Calculated properties

With r²SCAN+rVV10, we obtain for Ga2Al3P5 in R3m a calculated bandgap energy of 1.75 eV. With DFT (PBEsol), we obtain for CdZn3S4 in P-4m2 a calculated bandgap energy of 1.67 eV. Experiment gives Cd0.25Zn0.75S (alloy, P63mc) a band gap of 3.2 eV (film, optical absorption). Calculations on MgAg<sub>2</sub>SiTe<sub>4</sub> in I-4, #82 with DD-RSH-CAM yield a calculated bandgap energy of 1.94 eV. Calculations on BeCu<sub>2</sub>GeTe<sub>4</sub> in I-4, #82 with DFT (LDA) yield a calculated bandgap energy of 0.00 eV. With PBEsol+DMFT, we obtain for MgScRu in P-62m, #189 a calculated bandgap energy of 0.00 eV. With HISS, we obtain for SiCl3 in R-3 a calculated bandgap energy of 6.99 eV. With hybrid DFT (HSE06), we obtain for Li<sub>2</sub>Ta<sub>2</sub>SeS<sub>3</sub> in P3m1, #156 (-1.5% axial strain in the [1-100] direction) a calculated bandgap energy of 1.10 eV. Calculations on BaZn<sub>2</sub>Al in R-3m, #166 with DFT (r2SCAN) yield a calculated bandgap energy of 0.00 eV. Calculations on Ag2PbCl4 in C2/m with DFT (PBEsol) yield a calculated bandgap energy of 2.54 eV. With PBEsol0, we obtain for ZnGeTe2 in R3m a calculated bandgap energy of 2.05 eV. Calculations on ilmenite CdSnO<sub>3</sub> with HISS yield a calculated bandgap energy of 3.81 eV. Experimentally, it has a band gap of 3.07 eV (ilmenite). With DFT (r2SCAN), we obtain for Ag<sub>2</sub>AlBTe<sub>2</sub>Se<sub>2</sub> in C2, #5 a calculated bandgap energy of 1.52 eV.